Computed values

Formula & Symmetry & System & Theory & Bulk modulus [GPa] & expt. \\
\hline
NbFeSb & F-43m, No. 216 & - & GGA-PBEsol & 184 & - \\
WMoSi4 & Cmmm & - & GGA-PBEsol & 226 & - \\
fluorite CdF2 & Fm-3m & - & PET-OMAD-S (machine-learned potential) & 106 & bulk modulus 106 GPa \\
WC-type MoP & - & - & GGA-PBEsol & 238 & bulk modulus 213 GPa (WC-type hexagonal, powder, 300 K, high-pressure synchrotron XRD) \\
AlIn2P2As & I-4m2, No. 119 & - & GGA-PBEsol & 69 & - \\
GaF3 & R-3c & - & GGA-PBEsol & 40 & bulk modulus 28 GPa (powder, angle-dispersive X-ray diffraction up to 10 GPa) \\
B2 YRh & Pm-3m & - & GGA-PBEsol & 121 & - \\
Ru2AlSi & P4/mmm, No. 123 & 1/1 SL & GGA-PBEsol & 249 & - \\
Ti2CuGa & I4/mmm, No. 139 & - & MACE-MPA-0 (machine-learned potential) & 109 & - \\
Li2Zn2AsP & P-4m2 & - & PET-OMAD-S (machine-learned potential) & 62 & - \\
CaCN2 & R-3m, No. 166 & - & GGA-PBEsol & 75 & - \\
Ta2MoN3 & P-6m2, No. 187 & - & PET-MAD-S 1.6 (machine-learned potential) & 269 & - \\
β-Li3Sb & - & at 4.5 GPa & GGA-PBEsol & 50 & - \\
Hf2CO & P-3m1, No. 164 & - & r²SCAN & 220 & - \\
antifluorite Li2Se & Fm-3m & - & GGA-PBEsol & 35 & - \\
zinc-blende AlAs & F-43m & - & DFT-LDA & 75 & bulk modulus 74 GPa (zincblende) \\